Task: estimate the SOGGA result for Cu5AuPt2 in I4/mmm.
Answer: formation energy -0.1 eV/atom

Task: estimate the r2SCAN result for GeSi3C3Sn in R3m.
Answer: formation energy 0.3 eV/atom

Q: What does r2SCAN give for Ba4H4AtCl3 in I4mm?
A: The ε(0) is 11.

Q: What does r2SCAN give for NiTiSi in C2/m?
A: The crystal density is 5.676 g/cc, the nearest-neighbor distance averaged over all atoms is 2.346 angstrom, the lattice parameter a is 9.038 angstrom, the b-axis lattice constant is 3.627 angstrom, the unit cell dimension c is 6.080 angstrom and the β (conventional cell) is 127.8 degrees.

Q: What does LDA give for ZnAgPdSc in F-43m?
A: The density of states within about 0.2 eV of the Fermi energy is 0.544 states/eV per atom and the mean Fermi speed is 6.053 10⁵ m/s.

Q: What does LAK give for V2CPb in P63/mmc?
A: The density of states within about 0.2 eV of the Fermi energy is 0.533 states/eV per atom.

Q: What does LDA+U give for RuP4 (ruthenium tetraphosphide) in C2221?
A: The volume per atom is 15 Å³ per atom.
In the lab, RuP4 (P-1) shows a volume of 15.44 Å³/atom (diffraction).

Task: estimate the PET-MAD-S 1.6+D3(BJ) (machine-learned potential) result for PtSr2Se in R-3m (remark: without LO-TO splitting).
Answer: top zone-centre optical mode 170 cm^-1

Q: What does WC give for Al3CuNiAuY3 in P-6?
A: The density of states within about 0.2 eV of the Fermi energy is 0.732 states/eV per atom.

Task: estimate the DD-PBE0+SOC result for In3Ga2Al2As7 in I-4m2.
Answer: calculated Eg 0.7 eV

Task: estimate the PET-MAD-S 1.6 (machine-learned potential) result for PbGe3O8 in P2/m (remark: without LO-TO splitting).
Answer: top zone-centre optical mode 811 cm^-1

Task: estimate the PBEsol result for Ca4SeTe3 in R3m (remark: without LO-TO splitting).
Answer: top zone-centre optical mode 233 cm^-1

Q: What does PBEsol give for ZnMg2Cd2Se5 in R3m?
A: The volume per atom is 26 Å³ per atom.

Task: estimate the HSE06 result for Sc2InN3 in C2/m.
Answer: formation energy -1.3 eV/atom

Task: estimate the MACE-MPA-0 (machine-learned potential) result for Sn2Li2KCsS4 in Cm.
Answer: volume per atom 29 Å³ per atom

Q: What does PBEsol give for WMoSi2 in P-6m2?
A: The bulk modulus is 223 GPa.

Task: estimate the HSE06 result for Cd4Zn3S6Se in R3m (-1% biaxial strain in the (0001) plane).
Answer: lattice parameter a 3.993 angstrom, unit cell dimension c 70.57 angstrom, crystal density 4.688 g/cc, nearest-neighbor distance averaged over all atoms 2.438 angstrom, smallest first-neighbour distance of selenium 2.454 angstrom and largest Se–ligand distance in the first coordination shell 2.583 angstrom

Q: What does r²SCAN+D3(BJ) give for NbOFBr2 in C2 (remark: without LO-TO splitting)?
A: The top zone-centre optical mode is 676 cm^-1.

Task: estimate the GW (G₀W₀@HSE06) result for NaTaF6 (sodium hexafluorotantalate) in P42/mcm.
Answer: calculated Eg 11.2 eV

Task: estimate the PET-OMat-S (machine-learned potential) result for Ga3RuMg2 in R-3m (remark: without LO-TO splitting).
Answer: top zone-centre optical mode 308 cm^-1

Task: estimate the PBEsol result for InCo2Y2 in Immm.
Answer: density of states within about 0.2 eV of the Fermi energy 0.783 states/eV per atom, spin polarization near the Fermi level 6.38 %, Hill shear modulus 38.04 GPa, Young's modulus (Voigt–Reuss–Hill average) 101.1 GPa, highest spin magnetic moment among all atomic sites 0.279 Bohr magnetons and νH 0.329

Q: What does PBEsol give for Co2ZrP2 in P-3m1 (+1% uniaxial strain along [11-20])?
A: The volume per atom is 14 Å³ per atom.

Task: estimate the rSCAN result for TiRuCoGa in F-43m (at 8 GPa).
Answer: volume per atom 13 Å³ per atom

Task: estimate the AK13 result for Ge3Si5C8 in P3m1.
Answer: directional harmonic mean hole mass ⟨1/mh*⟩⁻¹ 0.604 m₀